{"compound": "NiMoN2", "space_group": "P6_3/mmc", "method": "r2SCAN", "ΔEf [eV per atom]": -0.3}
{"compound": "AuSbTe", "space_group": "P3m1", "method": "anisotropic Eliashberg theory in PBEsol", "superconducting critical temperature Tc (anisotropic Migdal–Eliashberg) [K]": 2.2}
{"compound": "Cs3AsTe3", "space_group": "P2_1/c", "system": "(111) facet", "method": "r²SCAN+rVV10", "γ_surf [J m⁻²]": 0.2}
{"compound": "Lu3NbO7", "space_group": "P2_1/c", "system": "temperature: 300", "method": "Boltzmann equation in PET-MAD, on a structure that the potential relaxed and DFT didn't", "MLIP-BTE fraction of phonon thermal conductivity arising from intermode tunneling at 300 K [%]": 26.69, "MLIP-BTE ratio of four-phonon to total scattering for heat-conducting modes at T = 300 K [%]": 3.7, "thermal-conductivity-weighted median phonon mean free path at 300 K from the BTE with a machine-learning interatomic potential [nm]": 12.0, "lattice thermal conductivity κa at 300 K (Boltzmann transport, ML potential) [W/m-K]": 1.53, "lattice contribution to the thermal conductivity along b at 300 K (Boltzmann transport, ML interatomic potential) [W/m-K]": 2.17, "lattice thermal conductivity along the c axis at 300 K (BTE, MLIP) [W/m-K]": 2.88}
{"compound": "sodium cuprate(III) (NaCuO2)", "space_group": "C2/m", "system": "temperature: 300, mass of: Na, mass: 39.1", "method": "Boltzmann equation in r²SCAN+U, with Na's mass set to 39.1", "relative coherence contribution to the lattice thermal conductivity at 300 K (BTE, r2SCAN+U, mass of one element modified) [%]": 1.00, "4ph share of the total scattering rate of heat-carrying phonons at 300 K (r2SCAN+U phonon BTE, mass substitution on one element) [%]": 14.0, "Λ50 at 300 K (phonon BTE, r2SCAN+U, mass of one element changed) [nm]": 17.0, "a-axis lattice thermal conductivity at 300 K (BTE, r2SCAN+U, atomic mass of one element modified) [W/m-K]": 5.22, "lattice thermal conductivity along the b axis at 300 K (BTE, r2SCAN+U) with the atomic mass of one element modified [W/m-K]": 32.12, "c-axis lattice thermal conductivity at 300 K from the Boltzmann transport equation in r2SCAN+U with the atomic mass of one element modified [W/m-K]": 6.49}
{"compound": "α-germanium selenide", "method": "optB86b-vdW", "V/N [Å³ per atom]": 24, "measured": "volume 22.57 Å³/atom (diffraction)"}
{"compound": "NaSr6In2O6", "space_group": "I4/mmm", "method": "r2SCAN", "shear modulus G [GPa]": 40, "elastic modulus [GPa]": 99}
{"compound": "RuAl3", "space_group": "Pm-3m", "system": "(221) facet", "method": "r2SCAN", "workfunction [eV]": 4.2}
{"compound": "CoNi", "space_group": "Pm-3m", "system": "(211) facet", "method": "r2SCAN", "workfunction [eV]": 4.6}
{"compound": "NaGe3O", "space_group": "R-3m", "method": "r²SCAN+rVV10", "ρ [g/cm^3]": 4.51, "signed distance to the hull of all other phases (positive above) [meV per atom]": 73, "cohesion energy [eV per atom]": 4.02}
{"compound": "Y5Si2B8", "space_group": "P4/mbm", "method": "r2SCAN", "magnetization M [μB per atom]": 0.0}
{"compound": "NaBa4Be2Zr2B6O18Cl3", "space_group": "P4_2nm", "method": "r²SCAN, for one domain at 0 K", "magnitude of the longitudinal piezoelectric coefficient d33 along c [pC/N]": 25.5}
{"compound": "InGaSe2S", "space_group": "Cmc2_1", "method": "HSE06", "calculated bandgap energy [eV]": 1.8}
{"compound": "La3CI6", "space_group": "P-1", "system": "temperature: 300", "method": "r2SCAN", "r2SCAN-BTE phonon thermal conductivity at 300 K, maximised over all directions [W/m-K]": 0.42, "mean κ_lat at 300 K with no phonon–isotope scattering (r2SCAN phonon BTE) [W/m-K]": 0.34, "4-phonon to total scattering rate ratio for heat-carrying modes (phonon BTE, r2SCAN, 300 K) [%]": 14.6, "cutoff MFP giving half of the total lattice thermal conductivity at 300 K by the BTE with the r2SCAN meta-GGA [nm]": 18.2, "lattice thermal conductivity κa at 300 K from r2SCAN BTE calculations [W/m-K]": 0.36, "component of the lattice thermal conductivity tensor along b at 300 K (DFT-r2SCAN, BTE) [W/m-K]": 0.41}
{"compound": "PtSbSe", "space_group": "P2_13", "method": "r²SCAN, intrinsic part, bands filled at 300 K", "spin-Hall conductivity (SHC) at the r²SCAN level [ħ/e S/cm]": -218, "r²SCAN intrinsic SHC for a spin current polarized along its flow direction [ħ/e S/cm]": 197}
{"compound": "Y2H3F", "space_group": "Pn-3m", "method": "r2SCAN", "V/N [Å³ per atom]": 12}
{"compound": "Cu(CO2)(BF4)", "space_group": "C2", "method": "r²SCAN+U+rVV10", "magnetization M [μB per atom]": 0.0}
{"compound": "ZnGa2SiN4", "space_group": "I-4", "system": "temperature: 300, bands: hse06, doping: 19", "method": "Boltzmann transport with scattering in proportion to the density of states (r²SCAN's bands fitted to HSE06's, with spin-orbit coupling)", "Seebeck coefficient at 300 K and an electron concentration of 10¹⁹ cm⁻³ (scattering rate proportional to the DOS) [μV K⁻¹]": -109, "Seebeck coefficient at 300 K and a hole concentration of 10¹⁹ cm⁻³ (scattering rate proportional to the DOS) [μV K⁻¹]": 429}
{"compound": "Li2Ta2TeO9", "space_group": "R-3c", "system": "temperature: 300", "method": "Boltzmann equation in PET-MAD, on a structure that the potential relaxed and DFT didn't", "mean phonon thermal conductivity κph at 300 K from the Peierls-Boltzmann equation with a learned interatomic potential [W/m-K]": 4.99, "isotopically pure mean κL at 300 K (MLIP, BTE) [W/m-K]": 5.19, "average phonon linewidth as a percentage of frequency at 300 K from a BTE calculation with a machine learning potential (MLP) [%]": 2.21, "MLIP-BTE fraction of phonon thermal conductivity arising from intermode tunneling at 300 K [%]": 11.64, "MLIP-BTE ratio of four-phonon to total scattering for heat-conducting modes at T = 300 K [%]": 10.8, "thermal-conductivity-weighted median phonon mean free path at 300 K from the BTE with a machine-learning interatomic potential [nm]": 35.7}
{"compound": "Ir6Ga2B", "space_group": "I4/m", "method": "r²SCAN+rVV10", "V/N [Å³ per atom]": 14}
{"compound": "LuCdF5", "space_group": "Cc", "method": "PBE0", "high-frequency dielectric constant ε∞": 2.42, "frequency of the lowest Γ-point optical mode [1/cm]": 68, "maximum phonon frequency ω_max at Γ (with NAC) [1/cm]": 544}
{"compound": "TaFe2Ru9Ga2Al4", "space_group": "C2/m", "system": "double counting: fixed, bands: r2scan, kelvin: 600", "method": "r²SCAN+DMFT at 600 K with a fixed double counting", "remark": "sensitive to the assumed scattering", "DMFT-calculated S²/ρ in the PM phase at 600 K [μW/(cm K²)]": 11.0}
{"compound": "Ta2Nb6O", "space_group": "I4/mmm", "method": "r2SCAN", "incompressibility [GPa]": 203}
{"compound": "La3ThSi8", "space_group": "C222", "method": "Eliashberg theory (on r²SCAN's linear response, with PBEsol's spin-orbit correction)", "γ (r2SCAN, with SOC correction if any) [mJ/(mol K²)]": 22.50, "anisotropic Eliashberg Tc (r2SCAN, with any spin-orbit correction) [K]": 3.3, "electron-phonon mass enhancement parameter λ": 0.61, "isotropic Eliashberg Tc [K]": 3.2, "superconducting gap variation across the Fermi surface (r2SCAN, SOC-corrected where applicable) [%]": 24, "clean-limit London penetration depth (r2SCAN, with any spin-orbit correction) [nm]": 51}